Task: estimate the r2SCAN result for cubic MgLa3C (space group Pm-3m).
Answer: formation energy -0.13 eV per atom

Task: estimate the r2SCAN result for trigonal Zr4Hf5C (space group P-3m1) (spin-unpolarized).
Answer: formation energy -0.17 eV per atom

Task: estimate the r2SCAN result for tetragonal FeCoSr2O6 (space group I4/mmm).
Answer: formation energy -2.12 eV per atom

Q: What does r2SCAN give for tetragonal Os2KB2 (space group I4/mmm)?
A: The formation energy is 0.00 eV per atom.

Q: What does HSE06 give for monoclinic Mn3B2O6 (space group Cc)?
A: The formation energy is -2.23 eV per atom.

Task: estimate the r2SCAN result for monoclinic CoZr2P (space group P21/m).
Answer: formation energy -0.95 eV per atom

Task: estimate the r2SCAN result for tetragonal MnRbSb2 (space group P4/nmm).
Answer: formation energy -0.37 eV per atom

Task: estimate the r2SCAN result for GdOCl (space group P4/nmm).
Answer: formation energy -3.38 eV per atom
Measurements on GdOCl (P4/nmm) find a formation enthalpy of -3.388 eV/atom (powder, average of published experimental values).

Task: estimate the r2SCAN result for tetragonal Cu2PO4 (space group I-42m).
Answer: formation energy -1.52 eV per atom

Q: What does r2SCAN+rVV10 give for cubic AgK4I3 (space group Pm-3m)?
A: The formation energy is -1.19 eV per atom.

Q: What does r2SCAN+U give for cubic UMnBa2O6 (space group Fm-3m)?
A: The formation energy is -3.12 eV per atom.

Task: estimate the PBE result for tetragonal V4O7 (space group I-4).
Answer: formation energy -2.12 eV per atom
In experiments on V4O7 (P-1), the formation enthalpy is -2692 kJ/mol (powder, 298.15 K, combustion calorimetry).

Q: What does r2SCAN+U give for rhombohedral FeNi2SbO6 (space group R3)?
A: The formation energy is -1.51 eV per atom.

Task: estimate the PBE result for Mn4Co4CuSn (space group R-3m).
Answer: formation energy 0.04 eV per atom

Q: What does r2SCAN give for TiMnCo4Si2 (space group R-3m)?
A: The formation energy is -0.58 eV per atom.

Task: estimate the PBE result for orthorhombic NaOCN (space group Fdd2).
Answer: formation energy -0.91 eV per atom

Q: What does r2SCAN give for trigonal Eu2CaTe3 (space group P-3m1)?
A: The formation energy is -1.95 eV per atom.

Q: What does r2SCAN give for monoclinic Li14Si3O13 (space group C2)?
A: The formation energy is -2.45 eV per atom.

Q: What does PBE give for Cs2ZrTe3 (space group Cmcm)?
A: The formation energy is -1.07 eV per atom.

Q: What does r2SCAN give for Li5Zn4Pb (space group I41/a)?
A: The formation energy is -0.25 eV per atom.

Task: estimate the HSE06+D3 result for hexagonal HeHg3 (space group P63/mmc).
Answer: formation energy 0.15 eV per atom

Q: What does r2SCAN give for monoclinic Nb3CeO9 (space group C2/m)?
A: The formation energy is -3.12 eV per atom.

Q: What does r2SCAN give for tetragonal Cu3Sr2O4Cl2 (space group I4/mmm)?
A: The formation energy is -1.77 eV per atom.

Q: What does PBE give for ThPd (space group Pnma)?
A: The formation energy is -0.76 eV per atom.

Q: What does r2SCAN+rVV10 give for CaMnNi4As4 (space group I-4m2)?
A: The formation energy is -0.44 eV per atom.

Task: estimate the PBE result for Cs4PbMnS4 (space group I-4).
Answer: formation energy -0.83 eV per atom

Task: estimate the r2SCAN+U result for Ba4CoO5 (space group Cmcm).
Answer: formation energy -2.49 eV per atom

Q: What does PBEsol give for Tl2Cu3InTe4 (space group P42/mcm)?
A: The formation energy is -0.12 eV per atom.

Q: What does r2SCAN give for tetragonal ThLiGe (space group I4/mmm)?
A: The formation energy is -0.58 eV per atom.

Q: What does r2SCAN give for tetragonal InAu2Lu2 (space group P4/mbm)?
A: The formation energy is -0.87 eV per atom.

Task: estimate the r2SCAN+rVV10 result for RbSb2O3Br (space group Fmm2).
Answer: formation energy -1.57 eV per atom

Task: estimate the HSE06 result for hexagonal BiSnCs (space group P63mc).
Answer: formation energy -0.31 eV per atom